Within HSE03, an isolated sheet of Sb2SeTe2 in R3m, #160 (2 layers) is found to have a theoretical band gap of 0.48 eV. When bulk Sb2SeTe2 (alloy, R-3m) is measured, the band gap is 0.42 eV (98 K, FTIR).
ScNbAl2Sb2 in F222, #22 was studied in DFT (PBEsol), where its theoretical band gap equals 0.00 eV.
Within rSCAN, NbSn2S3Se3 in P3m1 is found to have a theoretical band gap of 0.00 eV.
Within PW91, Ru3Ag in P4/mmm, #123 is found to have a theoretical band gap of 0.00 eV.